DFT results

CoTe (P6$_{3}$/mmc) by PBEsol (remark: without LO-TO splitting) -> highest optical phonon frequency at Γ 244 1/cm
antifluorite Mg$_{2}$Sn (Fm-3m) by r2SCAN (remark: without LO-TO splitting) -> highest optical phonon frequency at Γ 225 1/cm; vs lab value: highest zone-centre phonon 221 cm⁻¹ (antifluorite, ceramic, 300 K, Raman spectroscopy)
Cd$_{2}$MgS$_{3}$ (Imm2) by PET-OMAD-S (machine-learned potential) (remark: without LO-TO splitting) -> highest optical phonon frequency at Γ 337 1/cm
SrHgO2 (R-3m) by PBEsol (remark: without LO-TO splitting) -> highest optical phonon frequency at Γ 653 1/cm
wurtzite CdS, at 2 gigapascals by PBEsol (remark: without LO-TO splitting) -> highest optical phonon frequency at Γ 309 1/cm; vs lab value: CdS (F-43m): highest zone-centre phonon 246 cm⁻¹ (film, 4.1 nm, 100 K, in situ resonant Raman)
cubic SrF$_{2}$ by PBEsol (remark: without LO-TO splitting) -> highest optical phonon frequency at Γ 284 1/cm; vs lab value: highest zone-centre phonon 383 cm⁻¹ (fluorite, 300 K)
zinc-blende CdSe by PBEsol (remark: without LO-TO splitting) -> highest optical phonon frequency at Γ 168 1/cm; vs lab value: zone-centre TO phonon 169 cm⁻¹ (zincblende, 300 K)
IrCuAl$_{2}$ (P4/mmm) by r2SCAN (remark: without LO-TO splitting) -> highest optical phonon frequency at Γ 403 1/cm
AlB2-type ScB$_{2}$, at 3 gigapascals by PBE (remark: without LO-TO splitting) -> highest optical phonon frequency at Γ 766 1/cm
Al$_{3}$P$_{2}$As (P3m1) by PET-OMAD-S (machine-learned potential) (remark: without LO-TO splitting) -> highest optical phonon frequency at Γ 428 1/cm
Sc$_{2}$C (P-3m1) by PBEsol (remark: without LO-TO splitting) -> highest optical phonon frequency at Γ 477 1/cm
LiBC (P6$_{3}$/mmc), at 12 gigapascals by PBEsol (remark: without LO-TO splitting) -> highest optical phonon frequency at Γ 1243 1/cm; vs lab value: LiBC (hexagonal layered, P63/mmc) at ambient pressure: highest zone-centre phonon 1174 cm⁻¹ (powder, 300 K, infrared reflectivity with oscillator fit)